| formula | symmetry | method | remark | result | lab value |
|---|---|---|---|---|---|
| CsPbBrCl2 | P4/mmm | LDA | doubtful | mean electronic relative permittivity 4.099; long-wavelength refractive index (mean over directions) 2.025 | - |
| w-BN | P6$_3$mc | PBE | - | mean electronic relative permittivity 4.607; long-wavelength refractive index (mean over directions) 2.146; birefringence (extraordinary less ordinary index) 0.037 | BN (F-43m): electronic permittivity 4.46; BN (hexagonal layered (hBN), P63/mmc): size of the birefringence 0.9 (single crystal, at 250 nm, optically negative, imaging spectroscopic ellipsometry); BN (zincblende, F-43m): refractive index 2.117 (visible range) |
| Ga$_2$AlP$_3$ | I-4m2 | r2SCAN | - | mean electronic relative permittivity 8.649; long-wavelength refractive index (mean over directions) 2.941 | - |
| MgZnIn$_4$O$_8$ | F-43m | PBEsol | - | mean electronic relative permittivity 4.380; long-wavelength refractive index (mean over directions) 2.093; birefringence (extraordinary less ordinary index) 0.000 | - |
| Mg$_3$CdO$_4$ | P-43m | PBE+D3(BJ) | - | mean electronic relative permittivity 3.590; long-wavelength refractive index (mean over directions) 1.895; birefringence (extraordinary less ordinary index) 0.000 | - |
| Si$_3$Ge$_3$N$_8$ | Pm | r2SCAN | - | mean electronic relative permittivity 4.359; long-wavelength refractive index (mean over directions) 2.088 | - |
| GaAl$_3$PAs$_3$ | Pm | PBEsol | doubtful | mean electronic relative permittivity 10.04; long-wavelength refractive index (mean over directions) 3.168 | - |
| lithium nitrate (LiNO₃) | R3̄c | PBEsol | - | mean electronic relative permittivity 2.714; long-wavelength refractive index (mean over directions) 1.647; birefringence (extraordinary less ordinary index) -0.283 | refractive index 1.735 (at 589 nm, in the basal plane) |